Simulation summary

With DFT-r2SCAN, we obtain for trigonal Pd₄₂B₁₈S (P3) (spin polarisation off) a theoretical band gap of 0.0 eV.
With r2SCAN+U, we obtain for the (111) facet of cubic yttrium sesquioxide (Ia3̄) (remark: with the H2O split) an adsorption energy of H2O on a metal or metalloid ion of -2.31 eV.
Calculations on cubic Ca₃PbS₄ (Pm3̄m) with DFT-HSE06 yield a theoretical least direct gap of 1.47 eV and a theoretical band gap with spin-orbit coupling of 0.32 eV.
Calculations on Y3InO6 (R-3) with r2SCAN+rVV10 yield an elongation of the equilibrium shape of 1, a flatness of the equilibrium shape of 1.05, a share of the equilibrium shape on its main form of face of 33 %, a mean surface energy of the equilibrium shape of 1.53 J/m², a formation energy of a 5 nm particle of -3.232 eV per atom and a sphericity of the equilibrium shape of 0.93.
With DFT-r2SCAN, we obtain for tetragonal Pt₅CdAs (P4/mmm) an energy of formation of -0.3 eV/atom.
With DFT-HSE06, we obtain for o-hafnium(IV) oxide (Pca2₁) a strength of the strongest infrared line in HSE06 of 545 km/mol per formula unit, a strength per volume of all the infrared lines in HSE06 of 90.48 km/mol per Å³, a share of the strongest infrared line in the strength of all, in HSE06 of 18 % and a highest vibration at Γ, without the longitudinal shift, in HSE06 of 745 cm⁻¹. In experiments on HfO2 (P21/c), the highest zone-centre phonon is 773 cm⁻¹ (Raman scattering).
Calculations on tetragonal AgCu₂₄Ti₃Mo₄Se₃₂ (I4̄2m) with DFT-r2SCAN yield a density of 5.60 g/cm³, an energy above competing phases of 24 meV/atom, a cohesive energy of 3.80 eV/atom and a states at Fermi level of 0.16 per eV per atom.
With DFT-r2SCAN, we obtain for interstitial He in Mg2Rh (I4/mmm) a change of the cell's net moment with one He atom added of 0.00 μB.
With DFT-r2SCAN, we obtain for the (10-17) surface of CaPb(BO3)2 (R-3) a surface energy of 0.9 J/m2.
With r2SCAN+rVV10, we obtain for orthorhombic YCd₃ (Cmcm) a theoretical band gap of 0.0 eV.
Calculations on the (231) surface of FeIr4 (I4/m) with DFT-r2SCAN yield a surface energy of 2.7 J/m2.
Calculations on tetragonal ZrNiGe₂ (P4/nmm) with DFT-r2SCAN yield a bulk modulus of 132 GPa.